Compound, Symmetry, System, experiment, Functional, Remark, Result
CaSrTi2O6, P4mm, +3% isotropic strain within the (001) plane, -, GLLB-SC, doubtful, hole eff. mass (directional harmonic avg.) 1.812 m0
Cu3CTe, Pmmm, -, -, PBE, without LO-TO splitting, maximum zone-center phonon frequency (no LO-TO splitting) 667 cm⁻¹
CdZn3S3Se, P3m1, +1.5% isotropic strain within the (0001) plane, -, PBEsol, -, average volume per atom 21.8 Å³/atom
ordered MgSe0.5Te0.5, R3m, -, -, LDA, -, average volume per atom 29.3 Å³/atom
In2GaAsSb2, P3m1, under an applied pressure of 6 GPa, -, PET-OMat-S+D3(BJ) (machine-learned potential), -, average volume per atom 27.9 Å³/atom
MgCu2-type LaAl2, -, -, "Debye temperature 352 K (calorimetric, low-temperature heat capacity)", CHGNet 0.3.0 (machine-learned potential), -, "speed of sound (longitudinal, polycrystalline) 4.066 km s⁻¹; transverse wave speed cT in a polycrystalline solid 1.577 km s⁻¹; Debye temperature ΘD from the average sound velocity 188.6 K"
In6TeS2Se3, -, 2D sheet, -, HSE06@PBE, -, calculated bandgap 2.15 eV
ordered Hf0.75Ti0.25O2, Amm2, -, -, PBE, -, average volume per atom 11.1 Å³/atom
TiSnSSe3, -, "2D sheet, +2% uniaxial strain along the shortest lattice vector, other dimensions fixed", -, LDA, -, "in-plane uniaxial stress (+ tensile, − compressive) 1.153 N/m"
CoZnO2, Cm, -, -, PBEsol, -, "lattice constant a 11.87 Å; b-axis lattice constant 3.207 Å; c-axis length 7.510 Å; volumetric mass density 5.631 g/cm³; mean NN distance 1.946 Å; ∠(a, c) of the conventional cell 104.6 deg"
Hf2CN, R-3m, +1.5% uniaxial strain along [0001], -, PBEsol, -, lattice constant a 3.212 Å; c-axis length 31.95 Å; volumetric mass density 13.37 g/cm³; mean NN distance 2.259 Å; minimum first-shell distance around N 2.255 Å; longest N–X distance (X = first-shell neighbor) 2.320 Å
Cs2CaH2Cl2, P4/mmm, -, -, r²SCAN+D3(BJ), doubtful, hole eff. mass (directional harmonic avg.) 3.643 m0
beta-CuCl, -, -, "CuCl (F-43m): highest zone-centre phonon 166 cm⁻¹ (4.2 K, inelastic neutron scattering)", PBE, without LO-TO splitting, maximum zone-center phonon frequency (no LO-TO splitting) 247 cm⁻¹
Ge2TeSe, Pmc21, "+2.4% biaxial strain in the (001) plane, other dimensions held", -, rVV10, -, "strain-induced change in total energy 7.809 meV/atom; average in-plane normal stress (+ tensile, − compressive) 1.757 GPa"
RuCo2Si6, P-3m1, -, -, MACE-MPA-0 (machine-learned potential), -, minimum optical phonon frequency ω_min at the Γ point (imaginary modes negative) 79.82 cm⁻¹
Rb2TaNbO6, Pmm2, -, -, PBE, -, average volume per atom 13.9 Å³/atom
RbOs2O6, Fd-3m, -1.5% uniaxial strain along [001], -, PET-MAD-S 1.6 (machine-learned potential), -, strain-induced change in total energy 1.684 meV/atom; σ_uniaxial (tensile > 0) -2.560 GPa
Sn4S2SeTe, -, "2D sheet, same cell size and shape as Ge4S2SeTe", -, PBE, -, electron band mass 0.14 m0
ZrTaC2, P4/mmm, "(001) biaxial strain, ε∥ = +1.6%, ε⊥ = 0", -, PBEsol, -, "electronic DOS in a window of about ±0.2 eV centered on the Fermi energy 0.291 states/eV per atom; mean Fermi velocity ⟨vF⟩ 7.423 10⁵ m/s; strain-induced change in total energy 12.78 meV/atom; average in-plane normal stress (+ tensile, − compressive) 10.74 GPa"
HfZrTi2S8, Cmm2, -1% biaxial strain in the (001) plane, -, MACE-MPA-0 (machine-learned potential), -, average volume per atom 21.0 Å³/atom
Fe4Co, I4/mmm, -, -, PBEsol, -, E_f -0.01 eV atom⁻¹
HgB2CSn, Pmn2_1, -, -, PBEsol, -, E_f 0.62 eV atom⁻¹
LiAu2, P-3m1, "+3.6% biaxial strain in the (0001) plane, other dimensions held", -, PBEsol, -, "electronic DOS in a window of about ±0.2 eV centered on the Fermi energy 0.261 states/eV per atom; mean Fermi velocity ⟨vF⟩ 11.53 10⁵ m/s; average in-plane normal stress (+ tensile, − compressive) 8.831 GPa"
Cu2Co3, P-3m1, -, -, PBE, -, average volume per atom 12.7 Å³/atom
NaGaTe2, I-42d, -, -, PET-OMat-S (machine-learned potential), doubtful: it relaxed to a cell whose proportions differ from the given one's by over 8%, average volume per atom 35.3 Å³/atom
InGa2Al3Sb6, Pm, -, -, PBEsol, -, calculated Eg^dir 0.561 eV
Ba2CuO2Cl, R-3m, +2% isotropic strain within the (0001) plane, -, PET-OMat-S (machine-learned potential), -, "strain-induced change in total energy 4.919 meV/atom; average in-plane normal stress (+ tensile, − compressive) 1.492 GPa"
ordered W0.5Mo0.5N, P6_3/mmc, -, -, PBE, -, average volume per atom 10.1 Å³/atom
ordered Cs0.75Li0.25Ge, Pnma, -, -, mBJ, -, electron band mass 0.66 m0
FeCo3PtNi3, P4mm, -, -, PBE, -, E_f -0.05 eV atom⁻¹
WMoS2Te2, P-6m2, -, -, r²SCAN+rVV10, -, minimum optical phonon frequency ω_min at the Γ point (imaginary modes negative) 29.03 cm⁻¹
Ba3Ti2PbO9, Amm2, under an applied pressure of 4 GPa, -, PBE, doubtful, hole eff. mass (directional harmonic avg.) 1.401 m0